Calculated properties

WC run on W2TaN3 [P-6m2] finished: calculated band gap = 0.00 eV
PBE0@PBE run on monoclinic GaAlO3 [C2/m], -1% biaxial strain in the (001) plane finished: calculated band gap = 6.01 eV; vs measured: GaAlO3 (alloy, R-3c): band gap 6.45 eV (film, XPS energy-loss onset)
rVV10 run on NbMo2TaS8 [P-6m2] finished: calculated band gap = 0.00 eV
PBE0@PBE run on BaCdAsF [P4/nmm], +3% [001] uniaxial strain finished: calculated band gap = 2.49 eV
PBE run on GeSi3C6 [Cm], +2.4% biaxial strain in the (010) plane, other dimensions held finished: calculated band gap = 0.00 eV
HSE06@PBE run on NaAgS [I4/mmm] finished: calculated band gap = 2.86 eV
HSE03 run on ScAlN2 [P3m1], at a pressure of 8 GPa finished: calculated band gap = 4.35 eV
HSE06 run on scheelite SrWO4 [I41/a], at 4 GPa finished: calculated band gap = 5.85 eV
AM05+U run on Li2MnV3O8 [R3m], at 2 GPa, started as R3 finished: calculated band gap = 0.81 eV
LAK run on TaWN2 [P-6], fixed TaTiN2 cell finished: calculated band gap = 0.00 eV
GW (G0W0@PBEsol) run on InAl3Sb4 [Pmm2], biaxial ε∥ = -2.25%, (100) plane finished: calculated band gap = 1.14 eV
PBE+D3 run on SnCuO2, 2D slab finished: calculated band gap = 0.00 eV
LDA run on Nb4TaN5 [R-3m] finished: calculated band gap = 0.00 eV
HSE06@PBE run on t-selenium, biaxial ε∥ = -2.4%, (10-10) plane finished: calculated band gap = 1.17 eV; vs measured: unstrained Se (P3121): band gap 1.8 eV (298 K)
HSE06 run on ceria (CeO2) finished: calculated band gap = 3.42 eV; vs measured: band gap 3.2 eV (cubic)
r2SCAN run on SnSi3Ge4 [Pmm2], biaxial ε∥ = +2%, (001) plane finished: calculated band gap = 0.43 eV